Simulation summary

Ti2C (Fd-3m)
functional: DFT (r2SCAN)
K<sub>0</sub>: 148 GPa

WNbTaSi<sub>6</sub> (Fmm2)
functional: PET-MAD-S 1.6 (machine-learned potential)
K<sub>0</sub>: 169 GPa

zinc-blende MgSe (F-43m), pressure: 1 GPa
functional: DFT (r2SCAN)
K<sub>0</sub>: 54 GPa
experiment: MgSe (Fm-3m): bulk modulus 62.8 GPa (powder, energy-dispersive X-ray diffraction under pressure)

Sn<sub>4</sub>BN<sub>3</sub> (Pm-3m)
functional: PET-OMAD-S (machine-learned potential)
K<sub>0</sub>: 163 GPa

ordered Ba<sub>0.5</sub>Sr<sub>0.5</sub>Li<sub>2</sub> (Immm)
functional: DFT (PBEsol)
K<sub>0</sub>: 12 GPa

TaMoN (P4/nmm)
functional: PET-OMAD-S (machine-learned potential)
K<sub>0</sub>: 307 GPa

Lu2HfO5 (C2/c)
functional: SevenNet-l3i5 (machine-learned potential)
K<sub>0</sub>: 159 GPa

IrTi<sub>4</sub> (I4/m)
functional: MACE-MPA-0 (machine-learned potential)
K<sub>0</sub>: 161 GPa

VTiHfN<sub>3</sub> (P3m1)
functional: DFT (PBEsol)
K<sub>0</sub>: 294 GPa

Heusler InPd<sub>2</sub>Ti
functional: hybrid DFT (HSE06)
K<sub>0</sub>: 157 GPa

Hf2ZrC2 (R-3m)
functional: PET-OMAD-S (machine-learned potential)
K<sub>0</sub>: 159 GPa

Ti<sub>2</sub>ZrSe<sub>6</sub> (P-3m1)
functional: rVV10
K<sub>0</sub>: 38 GPa

PtLi<sub>5</sub> (P4/mmm)
functional: DFT (PBEsol)
K<sub>0</sub>: 24 GPa

CaC<sub>2</sub>N<sub>2</sub>SeS (P-1)
functional: MACE-MPA-0+D3(BJ) (machine-learned potential)
K<sub>0</sub>: 22 GPa

CuLa<sub>2</sub>LiO<sub>2</sub>Se<sub>2</sub> (P-4m2)
functional: PBEsol+D3(BJ)
K<sub>0</sub>: 87 GPa

V4AgAlC2 (P-6m2)
functional: DFT (PBEsol)
K<sub>0</sub>: 181 GPa

WVGe<sub>4</sub> (C2/m)
functional: DFT (PBEsol)
K<sub>0</sub>: 169 GPa

CoNbSi (P4/nmm)
functional: MACE-MPA-0 (machine-learned potential)
K<sub>0</sub>: 198 GPa

NiCuScY (F-43m)
functional: DFT (PBEsol)
K<sub>0</sub>: 96 GPa

Ni<sub>3</sub>RuGe<sub>2</sub> (P4mm)
functional: PET-OMat-S (machine-learned potential)
K<sub>0</sub>: 184 GPa

CoSrSi (P4/nmm)
functional: PET-OMat-S (machine-learned potential)
K<sub>0</sub>: 20 GPa

PbSrSe<sub>2</sub> (P4/mmm)
functional: PET-OMAD-S (machine-learned potential)
K<sub>0</sub>: 46 GPa

MoCu2 (I4/mmm)
functional: DFT (PBEsol)
K<sub>0</sub>: 205 GPa

ordered ZnSe<sub>0.25</sub>S<sub>0.5</sub>Te<sub>0.25</sub> (Cm)
functional: DFT (PBEsol)
K<sub>0</sub>: 65 GPa